Calculated properties

ordered Mo0.75W0.25Se2 (Pmm2, #25) by GFN1-xTB (tight binding) => calculated smallest direct gap 1.237 eV
W2Mo2S3Se5 (Cm, #8) by r²SCAN+rVV10 => calculated smallest direct gap 1.413 eV
Mg2Zn2Se3Te (Pm, #6) by HSE06 hybrid DFT => calculated smallest direct gap 2.445 eV
CdZnSe2 (P3m1) by PBE+D3(BJ) => calculated smallest direct gap 0.706 eV [observed: CdZnSe2 (alloy, F-43m): band gap 2.1 eV (experimental value quoted from Adachi's 2009 compilation)]